Computed values

compound; symmetry; system; functional; result; experimental value
cubic perovskite yttrium monoaluminate; No. 221; -; DFT-PBE; "harmonic average of the effective mass of holes over crystal directions 0.748 m₀; G_H 137.7 GPa; Young's modulus (Voigt–Reuss–Hill average) 336.5 GPa; elastic stiffness coefficient c11 368.8 GPa; elastic stiffness coefficient c12 117.8 GPa"; -
Co3Fe2Ni3; No. 115; -; DFT-PBE; heat of formation -0.05 eV/atom; -
AlGaIn2Se6; No. 187; -; SevenNet-l3i5 (machine-learned potential); "G_H 15.41 GPa; Young's modulus (Voigt–Reuss–Hill average) 42.05 GPa; elastic stiffness coefficient c11 77.44 GPa; elastic stiffness coefficient c12 60.10 GPa; elastic stiffness coefficient c13 33.68 GPa; elastic stiffness coefficient c33 66.43 GPa"; -
La6Fe6P17; I-43m; -; DFT-PBE; magnetic moment 0.17 μB/atom; -
Co7Fe8Ni; No. 123; -3% biaxial strain in the (001) plane; EAM (force field); "strain energy E_s 7.043 meV/atom; mean in-plane stress (negative in compression) -3.081 GPa"; -
Ge3N8Si3; No. 6; -; DFT-PBE; "lattice parameter a 7.895 Å; b-axis lattice constant 3.026 Å; lattice parameter c 7.923 Å; crystal density 4.182 g cm⁻³; mean nearest-neighbour distance 1.778 Å; cell angle beta (conventional cell) 119.7 deg"; -
O4RuTa; No. 65; -; MACE-MPA-0 (machine-learned potential); softest optical mode frequency at q = 0 (negative if unstable) -72.04 cm-1; -
ferruccite (sodium borofluoride); No. 63; +0.5% biaxial strain in the (100) plane; DFT-PBEsol; "lattice parameter a 6.825 Å; b-axis lattice constant 6.202 Å; lattice parameter c 6.884 Å; crystal density 2.503 g cm⁻³; mean nearest-neighbour distance 1.559 Å; minimum distance from F to its nearest neighbors 1.404 Å"; "NaBF4 (Cmcm): a = 6.842, b = 6.272, c = 6.795 Å (293 K, synchrotron powder XRD, on the paper's own axes); unstrained NaBF4 (Cmcm): density 2.47 g/cm³ (293.15 K)"
TaNbO5; Pmm2; +2% biaxial strain in the (100) plane, other dimensions held; DFT-PBE; "mean nearest-neighbour distance 1.887 Å; minimum distance from Nb to its nearest neighbors 1.783 Å; maximum first-shell Nb–neighbour separation r_max 2.282 Å"; -
As5In6N; No. 157; -; DFT-PBEsol; "elastic stiffness coefficient c44 22.44 GPa; Hill-averaged Poisson ratio 0.314; H_V (empirical estimate) 4.068 GPa; v_L (polycrystal) 4.130 km s⁻¹; polycrystalline transverse sound velocity 2.149 km s⁻¹; Θ_D (elastic) 243.0 K"; -
O4Te3; No. 47; at 8 GPa; PBE+D3(BJ); "lattice parameter a 5.333 Å; b-axis lattice constant 6.015 Å; lattice parameter c 8.243 Å; crystal density 5.612 g cm⁻³; mean nearest-neighbour distance 2.055 Å; minimum distance from Te to its nearest neighbors 1.969 Å"; -
NbPt3S6Se2; P2/m; -2% biaxial strain in the (100) plane; PBE+D3(BJ); "lattice parameter a 5.300 Å; b-axis lattice constant 3.496 Å; lattice parameter c 11.95 Å; crystal density 7.718 g cm⁻³; mean nearest-neighbour distance 2.423 Å; minimum distance from Nb to its nearest neighbors 2.447 Å"; -
NaIO2F2; Cmcm; +1.2% biaxial strain in the (010) plane; PET-MAD-S 1.6 (machine-learned potential); "strain energy E_s 1.239 meV/atom; mean in-plane stress (negative in compression) 1.028 GPa"; -
GeSn; No. 194; -; SevenNet-0 (machine-learned potential); heat of formation 0.14 eV/atom; -
BiOI (bismuth(III) oxyiodide); -; 2D form, +3% uniaxial strain along a shortest lattice vector; DFT (LDA); "strain energy E_s 5.710 meV/atom; σ_2D (uniaxial, tensile positive) 2.324 N/m"; -
Sb2Se3 (diantimony triselenide); No. 71; -; DFT-PBE; density of states N(E) averaged over approximately E_F ± 0.2 eV 0.586 states/eV per atom; -